First-principles data

r2SCAN+rVV10 predicts that NiRu3Ga4 [Pmmm] has a net moment of 0.00 μB per atom.
PBEsol, with HSE06's band energies gives CuZn2AlTe4 [I-42m] an acoustic phonons' share of the electrons' resistance, to the nearest 5% of 5 %, a momentum relaxation time of electrons of 110 fs, an electron mobility from full matrix elements, along the best axis of 1300 cm²/(V s), a size of the Seebeck coefficient with 10¹⁸ electrons per cm³, by that model of 220 μV/K, an electrons' density-of-states mass on HSE06's bands of 0.14 mₑ and an electron mobility in the basal plane, where the crystal is tetragonal, trigonal or hexagonal of 1300 cm²/(V s).
r²SCAN predicts that Th₂Tl intermetallic [I4/mcm, #140] has a shear modulus of 28 GPa and a Young's modulus of 74 GPa.
strained cells' stresses (r2SCAN+rVV10) predicts that Sr₃BO₃As [P6₃/mmc, #194] (temperature: 900, bands: hse06, carriers: holes, doping: 19) has a longitudinal modulus, as AMSET was given it of 118 GPa.
the Boltzmann equation for a metal (on r2SCAN's electron-phonon coupling, with PBEsol's spin-orbit correction) gives hafnium titanium nitride (HfTi₄N₄) [I4/m, #87] a mean free path of electrons at 300 K in r2SCAN, with any correction for spin-orbit coupling of 3.2 nm, a phonon-limited resistivity at 300 K in r2SCAN, with any correction for spin-orbit coupling of 42.88 μΩ cm, a resistivity at 300 K of a square wire 8 nm wide in r2SCAN, with any correction for spin-orbit coupling of 49.8 μΩ cm, a Drude lifetime of the electrons at 300 K of 6.84 fs, a ratio of the highest to the lowest resistivity by direction in r2SCAN, with any correction for spin-orbit coupling of 1.21 and a phonon-limited resistivity at 300 K along the best direction in r2SCAN, with any correction for spin-orbit coupling of 37.89 μΩ cm.
r2SCAN+rVV10 predicts that Rb₂Sb₄S₇ [P1̄, #2] has a shear modulus of 7 GPa and a Young's modulus of 18 GPa.
HSE06 gives barium copper oxide (BaCu₂O₂) [I4₁/amd, #141] a calculated least direct gap of 2.60 eV.
r²SCAN predicts that magnesium chromium nitride (Mg₃CrN₄) [Pmn2₁, #31] has a lattice thermal conductivity along a at 300 K by the Boltzmann equation in r2SCAN of 29.45 W/(m K), a lattice thermal conductivity along b at 300 K by the Boltzmann equation in r2SCAN of 23.26 W/(m K), a lattice thermal conductivity along c at 300 K by the Boltzmann equation in r2SCAN of 29.16 W/(m K), a free path beyond which half of the heat is carried at 300 K by the Boltzmann equation in r2SCAN of 98.1 nm, a mean lattice thermal conductivity with one isotope of each element at 300 K by the Boltzmann equation in r2SCAN of 28.09 W/(m K) and a share of the heat-carrying phonons' scattering that is by four-phonon collisions at 300 K by the Boltzmann equation in r2SCAN of 2.8 %.
r²SCAN predicts that Ba₃Si₆O₉N₄ [P3, #143] has a lattice thermal conductivity in its best direction at 300 K by the Boltzmann equation in r2SCAN of 3.63 W/(m K).
r2SCAN+rVV10 predicts that the (202̄1) surface of cesium tin telluride (CsSn₆Te₈) [P3̄, #147] has a surface energy of 0.37 J/m².
r2SCANh predicts that lithium bismuth oxide (LiBi₃O₆) [P2₁/c, #14] has an electronic permittivity of 5.45, a lowest optical vibration at Γ of -59 cm⁻¹ and a highest vibration at Γ, with the longitudinal shift of 616 cm⁻¹.
time-dependent r2SCAN gives Th2CN [R-3m] a main peak of electron energy loss by TDDFT of 31.8 eV.
r2SCAN+rVV10 predicts that Hf₂Sb₃Te [P2₁/m, #11] has a net moment of 0.00 μB per atom.
r²SCAN predicts that Ta₄SiC₂ [Cmcm, #63] has a volume of 13.4 Å³ per atom.
a fit to the RPA's screening (on r2SCAN's bands) gives barium bismuth oxide (Ba₂Bi₂O₅) [P2₁/c, #14] an inverse range of the screening of 1.31 Å⁻¹.
r2SCAN, intrinsic part, bands filled at 300 K gives L10 AuPd a spin Hall conductivity in r2SCAN of 536 ħ/e S/cm and a spin Hall conductivity in r2SCAN with the spin along its own flow of 49 ħ/e S/cm.
r2SCAN, with HSE06's ε∞ gives cesium gadolinium zinc oxide (CsGdZnO₃) [Cmcm, #63] a static permittivity of 19.2.
AMSET without the carriers' screening of phonons (r2SCAN's bands fitted to HSE06's, with spin-orbit coupling) gives silver magnesium gallium selenide (AgMg₂GaSe₄) [I4̄2m, #121] a mobility of electrons at 900 K by AMSET of 61 cm²/(V s), a peak power factor with electrons at 900 K by AMSET of 4.8 μW/(cm K²), a Seebeck coefficient with 10¹⁹ electrons per cm³ at 900 K by AMSET of -227 μV/K, a peak figure of merit with electrons at 900 K for an assumed lattice of 0.34, a mobility of electrons at 900 K by AMSET along the second-best axis of 60 cm²/(V s) and a rate at which polar phonons scatter electrons in the pure crystal at 900 K of 131.7 per ps.
DD-RSH-CAM with spin-orbit coupling gives ThSiO₄ [I4₁/amd, #141] a calculated excess of the least direct gap over the band gap by DD-RSH-CAM of 0.12 eV.
BSE on r2SCAN gives HgMoO4 [C2/c] a linear dichroism of the O K edge of 2.14 Mb and a depth of the O K edge's first peak under the conduction band by the Bethe-Salpeter equation of 0.3 eV.
Experiment gives Zr2Ni (I4/mcm) a volume of 18.32 Å³/atom (diffraction). PBEsol gives Zr2Ni [I4/mcm] a volume of 17.7 Å³ per atom.
HSE06 with spin-orbit coupling gives ZnInAsSe [Pmn21] (donors: 5, acceptors: 5, bias: 0.3) a calculated excess of its least direct gap over that gap of 0.00 eV and a density-of-states mass of the n side's electrons of 0.11 mₑ.
HSE06 predicts that ZnCu₂GeTeS₃ [P1, #1] (temperature: 300) has a lattice thermal conductivity along c at 300 K by the Boltzmann equation in HSE06 of 5.13 W/(m K).
r2SCAN+rVV10 predicts that wurtzstannite CdCu₂GeS₄ has a largest acousto-optic figure of merit for longitudinal sound of 28.83 10⁻¹⁵ s³/kg, a largest Brillouin figure n⁷p²/ρv of 110 10⁻⁹ m² s/kg, a change of the mean refractive index with pressure of -8.40 10⁻³ per GPa and a largest stress-optic coefficient of 37.25 per TPa.
r²SCAN gives Ag2CdGeSe4 [I-4] (temperature: 300) a lattice thermal conductivity in its best direction at 300 K by the Boltzmann equation in r2SCAN of 0.47 W/(m K), a mean lattice thermal conductivity with one isotope of each element at 300 K by the Boltzmann equation in r2SCAN of 0.45 W/(m K), a share of the heat-carrying phonons' scattering that is by four-phonon collisions at 300 K by the Boltzmann equation in r2SCAN of 36.0 %, a free path beyond which half of the heat is carried at 300 K by the Boltzmann equation in r2SCAN of 5.8 nm, a lattice thermal conductivity along a at 300 K by the Boltzmann equation in r2SCAN of 0.43 W/(m K) and a lattice thermal conductivity along b at 300 K by the Boltzmann equation in r2SCAN of 0.43 W/(m K).
Boltzmann equation in r2SCAN, with Er's mass set to 75 gives Sn₂Er₂O₇ pyrochlore (temperature: 300, mass of: Er, mass: 75.0) a mean lattice thermal conductivity at 300 K by the Boltzmann equation in r2SCAN, with one element's mass changed of 4.42 W/(m K), a lattice thermal conductivity in its best direction at 300 K by the Boltzmann equation in r2SCAN, with one element's mass changed of 4.42 W/(m K), a lattice thermal conductivity in its worst direction at 300 K by the Boltzmann equation in r2SCAN, with one element's mass changed of 4.42 W/(m K), a ratio of the best direction's lattice thermal conductivity to the worst's at 300 K by the Boltzmann equation in r2SCAN, with one element's mass changed of 1.00, a mean lattice thermal conductivity with one isotope of each element at 300 K by the Boltzmann equation in r2SCAN, with one element's mass changed of 4.43 W/(m K) and a mean width of the phonons, as a share of their frequency, at 300 K by the Boltzmann equation in r2SCAN, with one element's mass changed of 4.50 %.
r2SCAN+rVV10 predicts that the (312̄) surface of potassium tin telluride (KSn₄Te₅) [C2/m, #12] has a work function of 4.30 eV.
r2SCAN+rVV10 predicts that GeBr₂F₂ [C2/c, #15] has a volume of 24.0 Å³ per atom.
r²SCAN gives pyrite-type ZnSe2 [Pa-3] an energy of formation of -0.43 eV per atom.
HSE06 gives Ga₂AgAsSe₂ [I4̄m2, #119] a calculated least direct gap of 0.84 eV, a density of 5.44 g/cm³ and an energy above competing phases of 23 meV/atom.
r2SCAN, from the Fermi surface gives platinum boride (Pt₂B) [P6₃/mmc, #194] a mean plasma frequency of 5.97 eV.
r²SCAN gives Zn₃K₂SiAs₄ [C222, #21] a density of 4.28 g/cm³, an energy above competing phases of 30 meV/atom and a cohesive energy of 2.67 eV/atom.